Calculated properties

formula & symmetry & system & functional & remark & result & measured \\
\hline
ordered Cd₀.₇₅Hg₀.₂₅Te & P-43m & - & r²SCAN & - & atomic volume 35.3 Å^3/atom & - \\
L12 MnPt3 & Pm-3m & +2% biaxial strain in the (111) plane & r²SCAN & - & computed band gap E_g 0.00 eV & - \\
Sc2Au2SnGe & P-4m2 & - & HSE & - & computed band gap E_g 0.41 eV & - \\
ordered Ga₀.₇₅Al₀.₂₅P & P-4m2 & +0.75% isotropic strain within the (001) plane & GFN1-xTB (tight binding) & - & E_strained − E_unstrained 0.788 meV per atom; mean biaxial stress (tension positive) 0.756 GPa & - \\
KAgF₆ & R-3m & under 4.5 GPa & GGA-PBEsol & without LO-TO splitting & ω_max(Γ) 636 1/cm & - \\
LiRuIn₂ & Fm-3m & - & MACE-MPA-0 (machine-learned potential) & without LO-TO splitting & ω_max(Γ) 309 1/cm & - \\
BaLaPd₂Sb₂ & P-3m1 & - & GGA-PBEsol & - & bulk modulus B_0 70 GPa & - \\
AlSc2In & Pmmm & - & HSE12s & - & bulk modulus B_0 77 GPa & - \\
strontium peroxide (SrO₂) & Immm & - & r²SCAN & - & atomic volume 15.3 Å^3/atom & SrO2 (I4/mmm): volume 13.76 Å³/atom (diffraction) \\
CoPt₈ & I4/mmm & - & GGA-PBEsol & - & polycrystalline shear wave velocity 2.162 km s⁻¹; θ_D from elastic constants 295.8 K & - \\
TiV₂Ga₃ & Cmmm & - & GGA-PBEsol & - & bulk modulus B_0 151 GPa & - \\
SrPdAs & Cmcm & - & GGA-PBEsol & - & highest zone-center phonon frequency of the computed cell 230.3 1/cm & - \\